Calculated properties

At the DFT-PBEsol level, orthorhombic Ag₂La₄HgSn [Pmmm] shows an atomic volume of 27.6 A^3/atom.

According to r2SCAN+D3(BJ)-ATM, tetragonal NbRu₅Al₄ [P4/mmm] has an atomic volume of 13.7 A^3/atom.

At the DFT-r2SCAN level, orthorhombic WRhPt [Imm2] shows an atomic volume of 14.7 A^3/atom.

At the DFT-r2SCAN level, monoclinic Sc₆GeTe₅ [C2/m] shows an atomic volume of 24.9 A^3/atom.

According to DFT-PBEsol, monoclinic TiNbAl₄ [Pm] has an atomic volume of 15.7 A^3/atom.

At the DFT-HSE06 level, monoclinic KNO₂ [P2₁/c] shows an atomic volume of 18.7 A^3/atom. Experiment gives KNO2 (Cm) a volume of 18.41 Å³/atom (diffraction).

At the SevenNet-l3i5 (machine-learned potential) level, tetragonal CoInSn [P4/mbm] shows an atomic volume of 18.6 A^3/atom.

According to DFT-r2SCAN, Tl5Br4I [C2/m] has an atomic volume of 38.4 A^3/atom.

At the DFT-PBEsol level, monoclinic CsAg₃Se₂ [C2/m] shows an atomic volume of 25.0 A^3/atom. As measured, it has a volume of 26.02 Å³/atom (diffraction).

According to PET-MAD-S 1.6 (machine-learned potential), tetragonal Y₂Ni₂O₅ [P4₂/m] has an atomic volume of 11.4 A^3/atom.

According to PET-MAD-S 1.6 (machine-learned potential), Li2ZrF6 [P-31m] has an atomic volume of 11.0 A^3/atom. In the lab, it shows a volume of 11.12 Å³/atom (diffraction).

At the DFT-PBEsol level, orthorhombic Ca₂Zn₃Ge [Pmc2₁] shows an atomic volume of 19.9 A^3/atom.

At the DFT (LDA) level, orthorhombic SrHfO₃ [Ima2] shows an atomic volume of 14.4 A^3/atom.

At the DFT-PBEsol level, TaNb4 [I4/m] shows an atomic volume of 17.5 A^3/atom.

According to DFT-PBEsol, rock-salt YSe [Fm-3m] has an atomic volume of 23.0 A^3/atom. In the lab, it shows a volume of 23.19 Å³/atom (diffraction).

At the r2SCAN+SOC level, TiW3 [Immm] shows an atomic volume of 15.8 A^3/atom.

According to BEEF-vdW, monoclinic Cu₅AgO₂ [Cm] has an atomic volume of 12.8 A^3/atom.

According to rVV10, trigonal Mg₂Al₂S₃Te₂ [P-3m1] has an atomic volume of 24.6 A^3/atom.

According to DFT-HSE06, tetragonal WN [I4₁md] has an atomic volume of 10.0 A^3/atom. Experimentally, WN (P-6m2) has a volume of 10.23 Å³/atom (diffraction).

According to DFT-PBEsol, ZrPd6Au2 [C2/m] has an atomic volume of 15.6 A^3/atom.

At the MACE-MPA-0+D3(BJ) (machine-learned potential) level, In2Ga2AlAs3Sb2 [Cm] shows an atomic volume of 27.2 A^3/atom.

At the r2SCAN+rVV10+SOC level, tetragonal HfTiInAl [I4/mmm] shows an atomic volume of 18.5 A^3/atom.

At the PET-MAD-S 1.6+D3(BJ) (machine-learned potential) level, cubic TaOsSb [F-43m] shows an atomic volume of 19.5 A^3/atom.

According to DFT-r2SCAN, monoclinic MgCd₂ZnS₃Te [Pm] has an atomic volume of 25.4 A^3/atom.